First-principles data

- ilmenite NiTiO3 (space group R-3), at 8 GPa: WC net magnetic moment 0.40 μB per atom [measured: NiTiO3 (R-3) at ambient pressure: saturation moment per atom = 0.446 μB (in a saturating field, 1.5 K, pulsed-field magnetisation)]
- Co4Pt (space group I4/m), spins parallel: PBEsol net magnetic moment 1.37 μB per atom
- ScMn2 (space group Fd-3m), constrained to the ScOs2 lattice: PBEsol net magnetic moment 0.33 μB per atom
- CrPd5Te (space group P4/mmm): r2SCAN net magnetic moment 0.00 μB per atom